{"formula": "Ga2InN2As", "sg": "Cm", "xc": "DFT (PBEsol)", "volume [Å^3/atom]": 15.9}
{"formula": "Cu3In4", "sg": "I4/mmm", "case": "+1.5% biaxial strain in the (100) plane", "xc": "r2SCAN meta-GGA", "unit cell dimension c [Å]": 28.05, "mass per unit volume [g/cm3]": 7.903, "mean nearest-neighbour distance [Å]": 2.747, "distance from indium to the closest atom in its first coordination shell [Å]": 2.782, "d_max from In to its first coordination shell [Å]": 3.649, "relative change in the (100) interplanar spacing [%]": -1.385}
{"formula": "ZrSi4GeN8", "sg": "I-4", "xc": "DFT (PBE)", "electron effective mass m* [m₀]": 0.46}
{"formula": "Ni12FeMn3", "sg": "P4/mmm", "xc": "SevenNet-l3i5 (machine-learned potential)", "ΔE_f [eV/atom]": -0.09}
{"formula": "O1-nickel dioxide", "xc": "vdW-DF2", "energy relative to the I4/m phase [meV atom⁻¹]": -47.61}
{"formula": "willemite-II silicon nitride", "sg": "I-43d", "xc": "LAK", "volume [Å^3/atom]": 9.6, "expt.": "Si3N4 (P63/m): volume 10.39 Å³/atom (150 K, diffraction)"}
{"formula": "MoSi2-type Al2Os", "case": "(001) plane strained biaxially by -1.6%", "xc": "r2SCAN meta-GGA", "strain energy [meV atom⁻¹]": 9.132, "⟨σ_∥⟩ (tension positive) [GPa]": -6.759}
{"formula": "Ge3NbO8", "sg": "P-4m2", "xc": "SCAN", "remark": "doubtful: it includes the strain energy of another functional's geometry", "ΔE_f [eV/atom]": -1.78}
{"formula": "Mo2TaS5Se", "case": "nanosheet", "xc": "optB88-vdW", "remark": "doubtful", "electron work function [eV]": 5.99}
{"formula": "Re3WO12", "sg": "Pm", "case": "in the unit cell of WMo3O12", "xc": "WC", "remark": "doubtful", "electronic DOS in a window of about ±0.4 eV centered on the Fermi energy [states/eV per atom]": 0.338}
{"formula": "rock-salt barium sulfide", "case": "+2% [001] uniaxial strain", "xc": "DFT (PBE)", "lowest q = 0 optical phonon frequency ν_opt (minus sign if imaginary) [1/cm]": 110.9, "average ε_∞": 4.776, "expt.": "unstrained BaS (rock-salt, Fm-3m): electronic permittivity 4.5"}
{"formula": "NaHTeO4", "sg": "P21/c", "xc": "LAK", "remark": "doubtful: it includes the strain energy of another functional's geometry", "ΔE_f [eV/atom]": -1.28}